DFT results

Formula & Symmetry & Case & experiment & Method & Remark & Heat of formation [eV atom⁻¹] \\
\hline
triclinic CuPd$_{2}$CaSrGe$_{3}$ & P1 & - & - & DFT (PBEsol) & - & -0.6 \\
trigonal Ge$_{2}$Bi$_{2}$S$_{5}$ & P$\bar{3}$m1 & 2D sheet, 1 layer & - & rVV10 & - & -0.4 \\
tetragonal Ag$_{2}$BaGe$_{2}$ & I4/mmm & - & - & DFT-LDA & doubtful: it includes the strain energy of another functional's geometry & -0.4 \\
Pd5AuIn6 & P2/m & - & - & DFT (PBEsol) & - & -0.5 \\
orthorhombic Al$_{3}$NiY & Pnma & - & formation enthalpy = -299 kJ/mol (high-temperature direct synthesis calorimetry) & PET-OMat-S (machine-learned potential) & - & -0.6 \\
hexagonal PtRhLa$_{2}$P$_{2}$ & P$\bar{6}$m2 & - & - & r2SCAN meta-GGA & - & -1.5 \\
Zr3Zn2O & P4132 & - & - & r2SCAN meta-GGA & - & -1.1 \\
hexagonal InRhY & P$\bar{6}$2m & - & - & PET-OMat-S (machine-learned potential) & - & -0.7 \\
cubic Rh$_{2}$Mg & Fd$\bar{3}$m & - & - & TPSS & - & -0.2 \\
tetragonal AgAuSc & I4mm & - & - & HSE06 hybrid DFT & doubtful: it includes the strain energy of another functional's geometry & -0.6 \\
CsAuS2 & P4/mbm & - & - & r2SCAN+rVV10 & - & -0.8 \\
tetragonal In$_{2}$Al$_{3}$AgSe$_{8}$ & P$\bar{4}$ & - & - & r2SCAN meta-GGA & - & -0.8 \\